CaZn2P2 in P-3m1 by vdW-DF2 => lattice constant a 4.135 Å, lattice constant c 7.016 Å; vs experiment: a = 4.038, c = 6.836 Å (CaAl2Si2 type, X-ray diffraction)
InSb₂Se₄Br in C2/m, no. 12 by rev-vdW-DF2 => lattice constant a 20.898 Å, lattice constant b 4.040 Å, lattice constant c 11.982 Å, cell angle β 118.66 degrees; vs experiment: a = 20.772, b = 4.002, c = 11.939 Å (293 K, X-ray diffraction, on the paper's own axes)
B20 osmium monosilicide by vdW-DF-cx => lattice constant a 4.759 Å; vs experiment: a = 4.729 Å (cubic)
Li2SO4·H2O in P21 by vdW-DF2 => lattice constant a 5.512 Å, lattice constant b 4.918 Å, lattice constant c 8.252 Å, cell angle β 107.57 degrees; vs experiment: a = 5.448, b = 4.834, c = 8.141 Å (single crystal, 90 K, single-crystal X-ray diffraction, on the paper's own axes)
Ba₂YInTe₅ in Cmc2₁, no. 36 by r²SCAN+D4 => lattice constant a 4.552 Å, lattice constant b 20.326 Å, lattice constant c 14.245 Å; vs experiment: a = 4.514, b = 20.087, c = 14.093 Å (153 K, diffraction, on the paper's own axes)
K₃CdB₅O₁₀ in P2₁/c, no. 14 by SCAN => lattice constant a 7.560 Å, lattice constant b 19.027 Å, lattice constant c 8.302 Å, cell angle β 120.15 degrees
AlB2-type manganese diboride by r²SCANh => lattice constant a 3.020 Å, lattice constant c 3.095 Å; vs experiment: a = 3.007, c = 3.037 Å (AlB2 type)
Tl₃VS₄ (thallium vanadium sulfide) in I4̄3m, no. 217 by vdW-DF2 => lattice constant a 7.889 Å; vs experiment: a = 7.497 Å (cubic)
zinc-blende CdS in F-43m by OFR2 => lattice constant a 5.836 Å; vs experiment: a = 5.832 Å (X-ray diffraction)
hexagonal Laves phase YOs₂ by DFT (r2SCAN) => lattice constant a 5.276 Å; vs experiment: a = 5.307, c = 8.79 Å (hexagonal Laves C14, MgZn2-type, 300 K, powder XRD)
α-trimagnesium diantimonide by DFT-PBE => lattice constant a 4.597 Å, lattice constant c 7.267 Å; vs experiment: a = 4.57, c = 7.22 Å
KOH in P21/c by LAK => lattice constant a 5.664 Å, lattice constant b 3.939 Å, lattice constant c 7.829 Å, cell angle β 110.71 degrees; vs experiment: a = 5.947 Å (77 K, neutron powder diffraction, on the paper's own axes)
Eu₃In₂P₄ in Pnnm, no. 58 by r²SCAN+rVV10 => lattice constant a 6.549 Å, lattice constant b 15.943 Å, lattice constant c 4.272 Å; vs experiment: a = 6.699, b = 16.097, c = 4.271 Å (90 K, diffraction, on the paper's own axes)
VOCl (vanadium oxymonochloride) in Pmmn, no. 59 by PBE0 => lattice constant a 3.303 Å, lattice constant b 3.758 Å, lattice constant c 8.930 Å; vs experiment: a = 3.77, b = 3.297, c = 7.907 Å (orthorhombic Pmmn, paramagnetic, 150 K, neutron powder diffraction, on the paper's own axes)
A15 Mo3Ga in Pm-3n by optB88-vdW => lattice constant a 4.966 Å; vs experiment: a = 4.944 Å (A15)
half-Heusler ErPdSb by DFT (LDA) => lattice constant a 6.401 Å; vs experiment: a = 6.472 Å (single crystal, single-crystal X-ray diffraction)
VCl3 in R-3 by HSE06+D3 => lattice constant a 6.017 Å, lattice constant c 17.256 Å; vs experiment: a = 6.012 Å (BiI3 type)
K₂WO₄ (potassium orthotungstate) in C2/m, no. 12 by revTPSS => lattice constant a 12.501 Å, lattice constant b 6.196 Å, lattice constant c 7.627 Å, cell angle β 116.17 degrees; vs experiment: a = 12.39, b = 6.105, c = 7.56 Å (crystal structure determination, on the paper's own axes)
spinel nickel(II) chromite in Fd3̄m, no. 227 by PBE0 => lattice constant a 8.311 Å; vs experiment: a = 8.316 Å (spinel)
cubic perovskite potassium trifluoromanganate in Pm3̄m, no. 221 by AM05 => lattice constant a 4.193 Å; vs experiment: a = 4.191 Å (cubic perovskite, 298 K)
BeI₂ (beryllium diiodide) in I4₁/acd, no. 142 by RPBE (remark: it relaxed far from the starting structure) => lattice constant a 14.047 Å, lattice constant c 21.576 Å; vs experiment: a = 12.19, c = 21.325 Å (diffraction)
ZnSO4·7H2O in P212121 by BEEF-vdW => lattice constant a 6.868 Å, lattice constant b 12.048 Å, lattice constant c 12.398 Å
α-strontium monoaluminate by r²SCAN+D4 => lattice constant a 5.153 Å, lattice constant b 8.782 Å, lattice constant c 8.412 Å, cell angle β 93.50 degrees; vs experiment: a = 8.447, b = 8.816, c = 5.163 Å (diffraction, on the paper's own axes)
hexagonal Pd₂Ge by r²SCAN-L => lattice constant a 6.713 Å, lattice constant c 3.549 Å; vs experiment: a = 6.712, c = 3.408 Å (Fe2P type)